Compound	Symmetry	Case	experiment	Functional	Remark	Result
ScInSiGeO7	P1	-1.2% biaxial strain in the (001) plane	-	r2SCANh	-	calculated VBM–CBM gap 5.0 eV
Pd₃In₅Al	P3m1, #156	-	-	DFT-PBE	doubtful: it includes the strain energy of another functional's geometry	E_form -0.3 eV per atom
Y₄Pd₄AlBi	P4/m, #83	-	-	DFT-PBE	-	E_form -0.9 eV per atom
LaYSc₂O₆	Cm, #8	+1% equibiaxial strain in (001)	-	SevenNet-0 (machine-learned potential)	-	cell volume per atom 14 Å3/atom
ScAlP₂	P4/mmm, #123	-	-	SevenNet-l3i5 (machine-learned potential)	-	elastic constant C44 22.20 GPa; Poisson's ratio (Hill) 0.347; longitudinal sound speed in the polycrystalline material 6.674 km/s; transverse elastic wave velocity in the polycrystal 3.227 km/s; Debye temperature from elastic constants 414.8 K
Ga₂BAs₃	P3m1, #156	(0001) plane strained biaxially by +2%, remaining dimensions unchanged	-	DFT-r2SCAN	without LO-TO splitting	highest Γ-point phonon frequency 632 cm⁻¹
HfSnO₄	P4̄m2, #115	-	-	vdW-DF-cx	-	CBM effective mass 0.28 mₑ
In₂AlP₃	P3m1, #156	-	-	PET-MAD-S 1.6+D3(BJ) (machine-learned potential)	-	cell volume per atom 24 Å3/atom
MoSnSe₄	-	2D slab	-	DFT-r2SCAN	-	D(E) averaged from about 0.2 eV below to about 0.2 eV above EF 0.568 states/eV per atom
Mn₅C₂	C2/c, #15	-3% equibiaxial strain in (001)	unstrained Mn5C2 (C2/c): volume = 9.66 Å³/atom (298 K, diffraction)	DFT-PBEsol	-	cell volume per atom 9 Å3/atom
Y₇AlN₈	Cm, #8	-	-	DFT (LDA)	-	directionally averaged hole effective mass (harmonic mean) 0.448 mₑ
BST50 (BaSrTi₂O₆)	Cm, #8	+0.8% equibiaxial strain in (010)	-	DFT-PBEsol	-	lattice parameter a 5.638 Å; b 5.565 Å; length of lattice vector c 7.954 Å; crystal density 5.544 g/cm³; average distance from each atom to its closest neighbor 2.051 Å; shortest Ba–neighbor distance in the first coordination shell 2.773 Å
Sc₂RuFeO₆	R3, #146	-	-	LDA+U	doubtful	calculated VBM–CBM gap 0.0 eV
In₂GaP₂As	P3m1, #156	in the In₂GaP₂Sb lattice	-	DFT-r2SCAN	-	average distance from each atom to its closest neighbor 2.534 Å; mean bond length between the As site and its 4 nearest neighbours 2.610 Å
InGaAlP₃	P3m1, #156	-	-	DFT-r2SCAN	-	bulk modulus 82 GPa
YGaTl	P-62m	-	-	DFT-PBEsol	-	E_form -0.5 eV per atom
Ba₂ZrTiO₆	Fm3̄m, #225	[001] axis strained uniaxially by -1.2%	-	DFT-PBEsol	-	crystal density 6.282 g/cm³; average distance from each atom to its closest neighbor 2.163 Å; shortest Ti–neighbor distance in the first coordination shell 1.952 Å; longest Ti bond length in the first coordination shell 1.988 Å; mean ε_trans 0.295 %
SnMoS₄	Imma, #74	-	-	DFT-PBE	-	D(E) averaged from about 0.4 eV below to about 0.4 eV above EF 0.497 states/eV per atom
Be₂TaVC₂	P6̄m2, #187	-0.75% equibiaxial strain in (101̄0)	-	DFT-PBEsol	-	cell volume per atom 8 Å3/atom
silicon nitride (Si₃N₄)	P6₃/m, #176	at a pressure of 15 GPa, P63 starting geometry	Si3N4 (β, P63/m) at ambient pressure: a = 7.608, c = 2.91 Å, density = 3.187 g/cm³ (theoretical density from lattice)	DFT-r2SCAN	-	lattice parameter a 7.465 Å; length of lattice vector c 2.858 Å; crystal density 3.378 g/cm³; average distance from each atom to its closest neighbor 1.702 Å; shortest Si nearest-neighbor distance 1.700 Å
SrMgSe₂	R3̄m, #166	(0001) plane strained biaxially by +1.5%, remaining dimensions unchanged	-	PBEsol+D3	-	softest optical mode frequency at q = 0 (negative if unstable) 116.3 cm⁻¹
Ru₃NiSi₄	Pm, #6	-1.2% equibiaxial strain in (100)	-	DFT-PBEsol	-	lattice parameter a 5.687 Å; b 2.917 Å; length of lattice vector c 6.162 Å; crystal density 7.703 g/cm³; average distance from each atom to its closest neighbor 2.377 Å; shortest Ru–neighbor distance in the first coordination shell 2.375 Å
VNb₂WC₄	Pmm2, #25	-	-	MACE-MPA-0 (machine-learned potential)	-	softest optical mode frequency at q = 0 (negative if unstable) 80.80 cm⁻¹
Sr₆CN₂Se	P4/mmm, #123	-	-	DFT-r2SCAN	-	E_form -0.5 eV per atom